crystal	symmetry	case	functional	remark	result	experiment
tetragonal Ga5Ni2RuTi2	No. 123	-	r2SCAN meta-GGA	-	volume 14 Å³/atom	-
monoclinic Mn2As2O7	No. 12	ferromagnetic configuration	PBEsol+U	-	net moment 0.9 μB/atom	-
orthorhombic ULi2O4	No. 65	-	SevenNet-l3i5 (machine-learned potential)	-	volume 13 Å³/atom	ULi2O4 (Pnma): volume = 11.73 Å³/atom (diffraction)
tetragonal GaAgTe2	No. 122	-	CAM-B3LYP	-	calculated band gap 3.4 eV	band gap = 1.32 eV
trigonal PtCrF6	No. 163	-	r2SCAN meta-GGA	-	largest spin moment on one atom 2.575 μB	-
AuSe2Br6	P-1	-	r2SCAN+D4	-	calculated band gap 0.0 eV	-
rhombohedral SnMg3Se2Te2	No. 160	(11-20)-plane biaxial strain: -2.4%	HSE06 hybrid DFT	-	calculated band gap 0.5 eV	-
Xe	Im-3m	-	G0W0+BSE	-	median energy of the optical transitions 10.92 eV	-
trigonal FeOsSrSe6	No. 162	-	r2SCAN meta-GGA	not the ground state	density of states within about 0.4 eV of the Fermi level 0.498 states/eV per atom; spin polarisation near the Fermi level -9.01 %	-
triclinic C8H6CrS4	No. 2	-	rVV10	without LO-TO splitting	top optical phonon 3164 cm-1	-
rhombohedral Zn2Hg3S5	No. 160	-	GGA-PBEsol	-	energy of formation -0.4 eV/atom	-
tetragonal Al3Co3NbTa	No. 99	(001)-plane biaxial strain: +2%	r2SCAN meta-GGA	-	volume 14 Å³/atom	-
Sn3Ge3Se5Te	P3m1	-	MACE-MPA-0 (machine-learned potential)	-	volume 27 Å³/atom	-
rhombohedral Ga4HgP4Te	No. 160	-	r2SCAN meta-GGA	-	volume 23 Å³/atom	-
monoclinic In2Ga3Y3N8	No. 10	-	LAK	-	calculated band gap 1.9 eV	-
trigonal AlInN2	No. 156	-	GGA-PBEsol	doubtful	static permittivity 12	-
hexagonal AlTaTi	No. 194	-	GGA-PBEsol	-	density of states within about 0.2 eV of the Fermi level 0.410 states/eV per atom; shear modulus (Hill average) 90.91 GPa; Young's modulus (Hill average) 228.6 GPa; elastic constant C11 289.7 GPa; elastic constant C12 106.4 GPa; elastic constant C13 69.36 GPa	-
hexagonal NpCl3	No. 176	-	r2SCAN meta-GGA	-	onset of strong absorption (10 per μm) 3.932 eV; reflectance at 589 nm 12.22 %; refractive index at 589 nm 2.074; extinction coefficient at 589 nm 0.024; refractive index at 193 nm 2.519; extinction coefficient at 193 nm 0.446	-
orthorhombic Ti2MgO4	No. 63	-	GGA-PBEsol	doubtful: the average over energy may be far from the value at the Fermi level itself, and can even change the other way	density of states within about 0.4 eV of the Fermi level 0.398 states/eV per atom	-
trigonal Ga3In5Se7S	No. 156	P = 2 GPa	rev-vdW-DF2	-	calculated band gap 0.4 eV	-
rhombohedral CdNaCl3	No. 148	constrained to the NaCdBr3 lattice	GGA-PBEsol	doubtful	hole mass (harmonic mean over directions) 2.708 m_e	-
orthorhombic Pd7Fe2	No. 69	ferromagnetic configuration	GGA-PBEsol	-	net moment 1.0 μB/atom	-
tetragonal CrBaO4	No. 88	-1.5% [100] uniaxial strain, lateral dimensions fixed	HSE06 hybrid DFT	-	calculated band gap 3.9 eV	unstrained CrBaO4 (Pnma): band gap = 2.63 eV
trigonal Bi2Zn2TlK	No. 164	-	r2SCAN meta-GGA	-	energy of formation -0.2 eV/atom	-